{"formula": "Li2MgSnSe3S", "sg": "P1", "xc": "PET-OMAD-S (machine-learned potential)", "mean atomic volume [Å³/atom]": 24.4}
{"formula": "GaAl2P2Sb", "sg": "I-4m2", "case": "biaxially strained by +2% in the (001) plane", "xc": "PET-OMat-S (machine-learned potential)", "mean atomic volume [Å³/atom]": 24.2}
{"formula": "montroydite (HgO)", "sg": "Pnma", "case": "biaxially strained by -1% in the (001) plane", "measured": "unstrained HgO (Pnma): volume = 16.07 Å³/atom (diffraction)", "xc": "r²SCAN+D3(BJ)", "mean atomic volume [Å³/atom]": 16.1}
{"formula": "Y3Sc2InN6", "sg": "C2/m", "case": "+2.4% [010] uniaxial strain", "xc": "PBEsol", "mean atomic volume [Å³/atom]": 13.2}
{"formula": "Ca6Si2SO", "sg": "C2/m", "xc": "PBEsol", "mean atomic volume [Å³/atom]": 23.6}
{"formula": "YHfAu4", "sg": "P4/mmm", "xc": "PBEsol", "mean atomic volume [Å³/atom]": 19.0}
{"formula": "ZrNi2Si2", "sg": "I4/mmm", "case": "biaxially strained by -1.2% in the (001) plane", "measured": "unstrained ZrNi2Si2 (I4/mmm): volume = 13.61 Å³/atom (diffraction)", "xc": "r²SCAN+SOC", "mean atomic volume [Å³/atom]": 13.4}
{"formula": "Nb2FePtSn2", "sg": "I-42d", "case": "biaxially strained by +3% in the (100) plane", "xc": "r²SCAN", "mean atomic volume [Å³/atom]": 19.6}
{"formula": "CsCl-type TiCu", "measured": "TiCu (P4/mmm): volume = 14.08 Å³/atom (diffraction)", "xc": "PBEsol", "mean atomic volume [Å³/atom]": 13.9}
{"formula": "GaAl5P3As3", "sg": "P3m1", "xc": "PET-OMAD-S (machine-learned potential)", "mean atomic volume [Å³/atom]": 21.6}
{"formula": "kesterite Ag2ZnSiS4", "xc": "PBEsol", "mean atomic volume [Å³/atom]": 20.2}
{"formula": "SrSn2Sb2", "sg": "C2/m", "xc": "r²SCAN", "mean atomic volume [Å³/atom]": 32.8}
{"formula": "BeZnB", "sg": "F-43m", "xc": "HISS", "mean atomic volume [Å³/atom]": 10.1}
{"formula": "Ca2AuN", "sg": "R3m", "measured": "Ca2AuN (Cmcm): volume = 19.89 Å³/atom (diffraction)", "xc": "r²SCAN", "mean atomic volume [Å³/atom]": 20.2}
{"formula": "Li2ZnBr2Cl2", "sg": "Cmm2", "xc": "r²SCAN", "mean atomic volume [Å³/atom]": 25.0}
{"formula": "Ti4PdPt3Ge4", "sg": "P-43m", "xc": "AM05", "mean atomic volume [Å³/atom]": 17.1}
{"formula": "CaMg3Se4", "sg": "Cm", "case": "1 GPa", "xc": "HSE06", "mean atomic volume [Å³/atom]": 25.9}
{"formula": "LaCo2PbSi", "sg": "I4mm", "xc": "PBEsol", "mean atomic volume [Å³/atom]": 18.3}
{"formula": "HfZr2Ni", "sg": "P4/mmm", "xc": "r²SCAN", "mean atomic volume [Å³/atom]": 19.3}
{"formula": "rock-salt MgTe", "measured": "MgTe (P63mc): volume = 33.00 Å³/atom (diffraction)", "xc": "r²SCAN+rVV10", "mean atomic volume [Å³/atom]": 26.0}
{"formula": "Ca2Co3Au", "sg": "R-3m", "case": "biaxially strained by -1% in the (10-10) plane", "xc": "r²SCAN", "mean atomic volume [Å³/atom]": 16.9}
{"formula": "MgK2ZnH2F4", "sg": "I4/mmm", "xc": "r²SCAN+D4", "mean atomic volume [Å³/atom]": 12.9}
{"formula": "PdNi3Si4", "sg": "Amm2", "case": "biaxially strained by +1% in the (100) plane", "xc": "r²SCAN+rVV10", "mean atomic volume [Å³/atom]": 12.1}
{"formula": "SbP3", "sg": "R3", "xc": "r²SCAN", "mean atomic volume [Å³/atom]": 23.2}
{"formula": "AlBN2", "sg": "R3m", "case": "5 GPa", "xc": "PBEsol", "mean atomic volume [Å³/atom]": 8.0}
{"formula": "BaMg2N2", "sg": "P-3m1", "xc": "PBEsol", "mean atomic volume [Å³/atom]": 15.5}
{"formula": "ScNiRh2B2", "sg": "Cccm", "xc": "PBEsol", "mean atomic volume [Å³/atom]": 11.7}
{"formula": "Rh2ZnIn", "sg": "P4/mmm", "case": "biaxially strained by +2% in the (110) plane", "xc": "PBEsol", "mean atomic volume [Å³/atom]": 15.0}
{"formula": "SrZnSbH", "sg": "P3m1", "xc": "HSE06", "mean atomic volume [Å³/atom]": 21.6}
{"formula": "Y2La2ON3", "sg": "Pm", "xc": "SevenNet-l3i5 (machine-learned potential)", "mean atomic volume [Å³/atom]": 16.3}
{"formula": "Mg5SeTe4", "sg": "I-4m2", "xc": "r²SCAN", "mean atomic volume [Å³/atom]": 32.2}
{"formula": "D022 NbPd3", "case": "biaxially strained by -1.5% in the (110) plane", "measured": "unstrained NbPd3 (I4/mmm): volume = 14.90 Å³/atom (diffraction)", "xc": "r²SCAN-L", "mean atomic volume [Å³/atom]": 15.3}